Simulation summary

| Compound | Space group | Functional | Volume [Å³ per atom] | lab value |
|---|---|---|---|---|
| SrLa2B15H2 | I4/mmm | PBEsol | 10.2 | - |
| Hf2Zr2CuAu | P4/mmm | r2SCAN | 19.8 | - |
| CdZnSb2 | Pca21 | r2SCAN+rVV10 | 26.5 | - |
| Tl3TmF6 | P21/c | r2SCAN+rVV10 | 19.5 | - |
| NiGaO2 | P21/m | r2SCAN | 10.8 | - |
| YCdZn2P3 | Cmc21 | PBEsol | 19.9 | - |
| CaYP2 | R-3m | r2SCAN | 23.9 | - |
| BaSrMg4N4 | P-3m1 | r2SCAN | 15.0 | - |
| LiSc3Se4 | R-3m | r2SCAN | 20.5 | - |
| Y3InSe6 | Cmc21 | r2SCAN+rVV10 | 26.6 | - |
| CuFe4AlS8 | F-43m | r2SCAN | 17.7 | - |
| Ba3P | C2/m | r2SCAN+rVV10 | 53.0 | - |
| Sr3DyMn2O8 | Amm2 | r2SCAN | 12.7 | - |
| Bi3Se4 | R-3m | vdW-DF3-opt2 | 28.9 | volume 29.67 Å³/atom (diffraction) |
| AgZn2InS4 | Pmn21 | r2SCAN | 21.9 | - |
| LiGaGe2As4 | I-42m | r2SCAN | 22.6 | - |